DFT results

compound, symmetry, system, functional, remark, result, experimental value
CsN2, I4/mmm, -, MACE-MPA-0 (machine-learned potential), -, E_f -0.3 eV per atom, -
hcp metallic lithium, -, -, DFT (r2SCAN), -, Debye characteristic temperature from elastic data 380.4 K, "Debye temperature 355 K (hcp, calorimetric, low-temperature limit)"
BN, F-43m, "+3.6% uniaxial strain along [001], other dimensions held", DFT (PBEsol), -, ⟨dNN⟩ 1.581 angstrom; minimum distance from B to its nearest neighbors 1.581 angstrom; longest B bond length in the first coordination shell 1.581 angstrom, -
zinc-blende GaP, F-43m, +1.6% biaxial strain in the (001) plane, HSE06@PBE, -, computed bandgap energy 2.0 eV, unstrained GaP (F-43m): band gap 2.24 eV (300 K)
NiAs-type AuSn, -, +3% biaxial strain in the (11-20) plane, DFT (r2SCAN), -, "mean density of states in a window of roughly ±0.2 eV centred on EF 0.330 states/eV per atom; average vF 11.49 10⁵ m/s; average in-plane normal stress (+ tensile, − compressive) 2.634 GPa", -
HfZr2N3, I4/mmm, -, DFT (r2SCAN), without LO-TO splitting, highest phonon wavenumber at q = 0 (without LO–TO splitting) 509 cm-1, -
cooperite (platinum monosulfide), -, -1.5% uniaxial strain along [001], revTPSS, -, computed bandgap energy 0.6 eV, "PtS (tetragonal, B17, P42/mmc): band gap 0.64 eV (polycrystal, thermal gap, p-type)"
Heusler TiRu2Al, Fm-3m, -, DFT (PBEsol), -, E_f -0.7 eV per atom, -
cadmium thioaluminate, Fd-3m, on the lattice of ZnAl2S4, DFT (r2SCAN), -, computed minimum direct energy gap 3.034 eV, "CdAl2S4 (I-4): optical gap 3.94 eV (assuming a direct transition, at 85 K, from optical transmittance and reflectance, on a single crystal)"
AlBP2, R3m, -0.8% uniaxial strain along [0001], DFT (PBEsol), -, a 3.510 angstrom; c-axis length 17.70 angstrom; volumetric mass density 2.631 g/cc; ⟨dNN⟩ 2.071 angstrom; minimum distance from B to its nearest neighbors 1.957 angstrom; longest B bond length in the first coordination shell 2.112 angstrom, -
LaZn5, P6/mmm, -, PET-OMAD-S (machine-learned potential), -, bulk modulus B0 78 GPa, -
CaZnO2, I41/amd, -, mBJ, -, electron effective mass m* 0.43 mₑ, -